{"compound": "triclinic Cd8Hg3Se12Ta", "space_group": "P1, no. 1", "method": "r²SCAN+rVV10", "density [g/cm³]": 6.32, "energy above competing phases [meV/atom]": 149, "cohesive energy [eV/atom]": 2.73, "states at Fermi level [per eV per atom]": 0.09}
{"compound": "sulvanite-type copper tantalum selenide", "space_group": "P-43m, no. 215", "method": "HSE06", "calculated band gap [eV]": 2.47, "expt.": "band gap = 2.43 eV (powder, optical absorption)"}
{"compound": "spinel Cr2CuSe4(111) slab", "method": "r²SCAN", "work function [eV]": 4.83}
{"compound": "Th2Co2In", "space_group": "Cmmm", "method": "r²SCAN+rVV10", "volume [Å³/atom]": 21.1}